DFT results

According to LDA, GeSi(001) in #15 (slab thickness 8.3 Å, H-passivated) has a calculated direct band gap of 1.419 eV.
According to HSE, a sheet of ZrSnS4 in P2/m (1 layer) has a calculated direct band gap of 1.796 eV.
According to GGA-PBEsol, the (001) surface of Al4SiO8 in C2/m (14.8 Å film) has a calculated direct band gap of 2.595 eV. Experiment gives bulk Al4SiO8 (mullite, Pbam) a band gap of 7.7 eV (single crystal, 2:1-mullite).
At the HSE06@PBE level, a sheet of Bi2SSeTe in R3m (1 layer) shows a calculated direct band gap of 1.689 eV.
According to PBE0@PBE, CNa4O6Zr(100) in #5 (4.7 Å thick) has a calculated direct band gap of 4.894 eV.
At the GGA-PBE level, Al3GaP2Sb2(11-20) in #160 (4.2 Å thick) shows a calculated direct band gap of 1.828 eV.
According to HSE06@PBE, α-quartz silica(0001) in #154 (5.4 Å thick) has a calculated direct band gap of 5.556 eV. In the lab, bulk SiO2 (P42/mnm) shows an optical gap of 8.75 eV (single crystal, 290 K, optical absorption threshold).
At the GGA-PBEsol level, lutetium pyrosilicate in #12 shows a calculated direct band gap of 4.646 eV. As measured, it has an optical gap of 7.15 eV (10 K, exciton peak in synchrotron VUV luminescence excitation).
At the HSE06+D4 level, CIn2S(11-20) in #156 (7.6 Å thick) shows a calculated direct band gap of 1.212 eV.
According to GGA-PBE, the (11-20) surface of InGaSb2 in P3m1 (4.5 Å film) has a calculated direct band gap of 1.343 eV. Experimentally, bulk Ga0.5In0.5Sb (alloy, F-43m) has a band gap of 0.43 eV.
At the HSE03 level, a sheet of 1T-SnSe2 in P-3m1 (2 layers) shows a calculated direct band gap of 1.415 eV. In experiments on bulk SnSe2 (CdI2 type, P-3m1), the smallest direct gap is 1.97 eV (single crystal, 77 K, allowed direct transitions, optical absorption edge).
At the GGA-PBE level, the (11-20) surface of Li2ClI in R-3m (8.0 Å film) shows a calculated direct band gap of 3.950 eV.